crystal	symmetry	system	lab value	functional	remark	result
Sc3AlO6	R3	-	-	PW91	-	volume 11.0 Å³/atom
NaKCl2	R-3m	-	-	GGA-PBE	-	formation energy -1.89 eV/atom
MgNi4S6	R-3	-	-	MACE-MPA-0 (machine-learned potential)	-	volume 15.0 Å³/atom
CaBeTiPb2	P4/nmm	(100) surface, film 4.5 angstroms in thickness	-	GGA-PBE	-	work function 3.72 eV
NbMoN2	P-6m2	-	-	PET-OMAD-S (machine-learned potential)	without LO-TO splitting	highest zone-center phonon 617 cm-1
SnS	Pnma	(010) surface, film 8.1 angstroms in thickness	-	SCAN	doubtful: it includes the strain energy of another functional's geometry	surface energy 0.37 J/m2
MnTe2	Pa-3	Bi atom occupying a Te lattice site (Bi(Te)), Bi doping level: 6.25%	-	HSEsol	-	net spin moment of the cell 31.98 μB; largest spin moment on one atom 4.266 μB
MgLiSn	F-43m	(110) surface, 4.5 Å film	-	AM05	-	work function 3.32 eV
Ge3Si	Imm2	(010) surface, 13.1 Å film, hydrogen-capped	-	r2SCAN+D3(BJ)	-	ionization potential 4.38 eV
ScInN2	P3m1	neutral Sc antisite on the In site (Sc(In)), periodic cell with 36 atoms	-	GGA-PBEsol	-	calculated widest gap near the Fermi level 1.692 eV; calculated gap between filled and empty levels 1.692 eV
IrTe2	C2/m	-	-	GGA-PBEsol	doubtful	formation energy -0.24 eV/atom
Ni4GeSi3	Pm	Co substituting for Ni (site 3 of 4), 1 in 16	-	GGA-PBE	-	density of states within about 0.4 eV of the Fermi level 0.289 states/eV per atom
Ga2AlSb3	P3m1	neutral Al antisite on the Sb site (Al(Sb)) (next to 4 Ga), periodic cell with 24 atoms	-	GGA-PBEsol	-	mean outward shift of the defect site's first shell of neighbours -0.104 Å; largest shift of a host atom 0.116 Å
Ni2SeS	P-6m2	(11-20) surface, film 3.6 angstroms in thickness	-	LDA	-	work function 4.96 eV
Pt2Sn3	P6_3/mmc	neutral H interstitial defect (H(i)), 30-atom simulation cell, Pt-rich chemical potentials	-	GGA-PBEsol	-	formation energy 0.80 eV
Y4Sb2S3	P-6m2	-	-	GGA-PBEsol	-	formation energy -1.57 eV/atom
MnZnTe2	Pnnm	(001) surface, film 8.3 angstroms in thickness	-	LDA	-	density of states within about 0.4 eV of the Fermi level 0.505 states/eV per atom; spin polarisation near the Fermi level -7.48 %; largest spin moment on one atom 3.660 μB
HfNiSi2	Pmn21	(100) surface, 5.7 Å film	-	vdW-DF	-	work function 4.11 eV
TiRu2Cu	P4/mmm	(110) surface, film 4.3 angstroms in thickness	-	SevenNet-l3i5 (machine-learned potential)	-	surface energy 1.99 J/m2
HfTa2C3	P-3m1	-	-	GGA-PBEsol	-	lattice constant a 3.179 Å; lattice constant c 7.788 Å; density 14.04 g/cm³; mean distance to the nearest neighbour 2.239 Å; shortest distance between two atoms 2.229 Å
Pb3GeSSe2Te	-	two-dimensional (2D) nanosheet	-	SevenNet-l3i5 (machine-learned potential)	-	energy of mixing from Pb4SSe2Te and Ge4SSe2Te as such sheets -9.967 meV/atom
Co2Ni2Cu	R-3m	(10-11) surface, film 8.5 angstroms in thickness	-	GGA-PBEsol	-	magnetic moment 0.94 μB/atom
YGaSc3InN6	Cm	-	-	GGA-PBEsol	-	hole mass (harmonic mean over directions) 0.599 m_e; energy of mixing from Y2Sc3InN6 and Ga2Sc3InN6 in the Cm structure 8.021 meV/atom
GaAlS3	Cm	-	-	GGA-PBEsol	without LO-TO splitting	highest zone-center phonon 471 cm-1
ferroelectric LiTaO3	-	Hf atom occupying a Ta lattice site (Hf(Ta)), 1/8 substitution	-	GGA-PBE	doubtful	net spin moment of the cell 0.999 μB; largest spin moment on one atom 0.083 μB
zinc-blende AlP	F-43m	(110) surface, 7.8 Å film	bulk AlP (F-43m): smallest direct gap 3.62 eV (experimental value from Madelung's handbook)	PBE+D3	-	calculated smallest direct gap 1.814 eV
zinc-blende MgTe	-	-	-	GLLB-SC	-	electron effective mass 0.21 m_e
TiSnS3Se	P3m1	-	-	LDA	-	calculated gap between filled and empty levels 0.076 eV
ReMoO6	P4/mmm	-	-	PET-OMAD-S (machine-learned potential)	-	volume 13.4 Å³/atom
TaWSe4	P-6m2	neutral Se vacancy defect (Vac(Se)) (next to 3 Ta), 24-atom cell, μi = μi(pure element)	-	LDA	doubtful: it includes the strain energy of another functional's geometry	formation energy 3.16 eV
CdPb	R-3m	(11-20) surface, film 8.5 angstroms in thickness	-	GGA-PBEsol	-	work function 3.86 eV
fluorite CdF2	Fm-3m	-	electronic permittivity 2.4 (fluorite), refractive index 1.56 (C1 (fluorite), at 589 nm)	GGA-PBE	-	mean electronic relative permittivity 2.861; long-wavelength refractive index (mean over directions) 1.692; birefringence (extraordinary less ordinary index) 0.000